First-principles data

r2SCAN+D3(BJ) run on Y2S3 (space group Pnma) finished: mean atomic volume = 21.3 Å³/atom; vs lab value: Y2S3 (P21/m): volume = 23.57 Å³/atom (293 K, diffraction)